compound  space group  case  functional  remark  result  experiment
InGa2AlO6  R3  -  DFT-PBEsol  -  softest optical mode frequency at q = 0 (negative if unstable) 149.8 cm⁻¹  -
BiSbO4  Cmmm  uniaxial strain ε = +0.8% along [010]  RPBE+D3  -  computed VBM–CBM gap 0.79 eV  -
wurtzite InSb  P63mc  -2% biaxial strain parallel to (0001)  DFT-PBEsol  without LO-TO splitting  ω_max(Γ) 182 cm⁻¹  unstrained InSb (zincblende, F-43m): highest zone-centre phonon 179.6 cm⁻¹ (300 K, polarized micro-Raman)
GaAlSb2  Ima2  -  DFT-PBE  doubtful: the gap is so narrow that the bands may be inverted  average electron effective mass 0.02 m_0  -
Pt-Au compound PtAu  P-6m2  +1.5% biaxial strain parallel to (0001)  revPBE  -  softest optical mode frequency at q = 0 (negative if unstable) 25.31 cm⁻¹  -
cristobalite-like GeSe2  I-42d  uniaxial strain ε = -2.4% along [100]  PET-OMat-S (machine-learned potential)  -  cell volume per atom 29.5 Å³/atom  -
RbLaSi2O6  P4/mmm  -  DFT-PBE  doubtful  hole effective mass (harmonic mean over directions) 0.979 m_0  -
rutile WO2  P42/mnm  -  DFT-PBE  -  cell volume per atom 11.2 Å³/atom  WO2 (P21/c): volume 11.09 Å³/atom (diffraction)